With MACE-MPA-0 (machine-learned potential), we obtain for Mn2FePtNi12 (Pmmm) (+1% biaxial strain in the (010) plane) a V/N of 11.7 A^3/atom.
Calculations on zinc-blende LiBr with SevenNet-0+D3(BJ) (machine-learned potential) yield a V/N of 24.3 A^3/atom. In the lab, LiBr (Fm-3m) shows a volume of 20.81 Å³/atom (diffraction).
Calculations on Mo3Ti (Pm-3n) with DFT (PBE) yield a V/N of 16.0 A^3/atom.
Calculations on TiCrC2 (R-3m, rhombohedral) (-1.6% equibiaxial strain in (0001)) with DFT (PBEsol) yield a V/N of 8.7 A^3/atom.
Calculations on KIn2Ga (F-43m, cubic) with r2SCAN meta-GGA yield a V/N of 26.2 A^3/atom.
With DFT (PBEsol), we obtain for La2Rh2In (P4/mbm) a V/N of 22.5 A^3/atom.
With r2SCAN meta-GGA, we obtain for ordered Sr0.5Ca0.5 (P4/mmm, tetragonal) a V/N of 49.8 A^3/atom.
With optB88-vdW, we obtain for zinc-blende Si0.5Sn0.5 a V/N of 28.6 A^3/atom.
Calculations on TaC (P63/mmc) with DFT (PBE) yield a V/N of 13.2 A^3/atom. As measured, TaC (Fm-3m) has a volume of 11.04 Å³/atom (diffraction).
Calculations on α-Sn (Fd-3m) with DFT (PBE) yield a V/N of 36.8 A^3/atom. Experimentally, it has a volume of 34.19 Å³/atom (diffraction).
Calculations on GeSi3C3Sn (P3m1, trigonal) (under uniaxial strain of +1% in the [1-100] direction) with DFT (PBEsol) yield a V/N of 14.0 A^3/atom.
With LAK, we obtain for PbZnSSe (P3m1) a V/N of 29.1 A^3/atom.
With rigid-ion Morse (force field), we obtain for Ti2GeO6 (C222) a V/N of 18.5 A^3/atom.
With DFT (PBE), we obtain for Zr4CoPt15 (P4/mmm, tetragonal) a V/N of 16.2 A^3/atom.
With GFN1-xTB (tight binding), we obtain for ordered Ge0.625Si0.375 (P3m1, trigonal) (under uniaxial strain of +1.6% in the [1-100] direction) a V/N of 23.6 A^3/atom.
With DFT (PBE), we obtain for MnZn4Se5 (R3m, rhombohedral) a V/N of 24.5 A^3/atom.